Calculated properties

HSEsol run on B2SbAs (P3m1) finished: computed band-gap energy = 1.14 eV
r2SCAN-L run on PbHgSe₂ (P3m1) finished: harmonic mean of the directional hole effective masses = 0.730 m_e
r2SCAN run on Ni₂SiGe (Fm3̄m), at 8 gigapascals finished: volume per atom = 11.3 Å^3/atom
HSE06+D3 run on As₂S₃ (P1̄) finished: computed minimum vertical band gap = 3.052 eV; vs experiment: As2S3 (phase not stated): smallest direct gap = 2.9 eV (single crystal, 10 K, strong direct-transition edge, optical absorption)
PBEsol run on Y2ScGaN4 (Pmm2) finished: harmonic mean of the directional hole effective masses = 0.331 m_e
r2SCAN run on α-Bi₂O₃, +2% axial strain in the [100] direction finished: a-axis length = 5.998 angstrom, b-axis lattice constant = 8.077 angstrom, c lattice constant = 7.499 angstrom, volumetric mass density = 9.284 g/cm3, average nearest-neighbor distance ⟨d_NN⟩ = 2.161 angstrom, shortest center-to-vertex distance in the Bi coordination polyhedron = 2.134 angstrom; vs experiment: Bi2O3 (monoclinic alpha, P21/c): a = 5.849, b = 8.166, c = 7.51 Å (P21/c setting, on the paper's own axes); unstrained Bi2O3 (α (bismite), P21/c): density = 9.371 g/cm³ (298 K, X-ray density)
PBEsol run on OsAlO4 (P21/c) (remark: doubtful) finished: volume per atom = 9.9 Å^3/atom
rev-vdW-DF2 run on La2GeBr2 (P-3m1), on the lattice of La2SiBr2 finished: computed minimum vertical band gap = 0.368 eV
PBEsol+DMFT run on Mo₂As₃ (C2/m) finished: largest paramagnetic-state d-shell local moment at long times = 0.121 μ_B, largest instantaneous d-electron local moment = 1.759 μ_B, quasiparticle mass enhancement 1/Z = 1.097
MACE-MPA-0 (machine-learned potential) run on Ni2MnFe (Pmm2) finished: volume per atom = 11.6 Å^3/atom
optB88-vdW run on Co₃Zn₂B₂ (Cmmm), NM calculation (remark: doubtful: it includes the strain energy of another functional's geometry) finished: energy relative to the ferromagnetically initialized state = -0.03 meV per Co atom
WC run on Ac2HfN2S2 (I4/mmm) finished: computed band-gap energy = 0.87 eV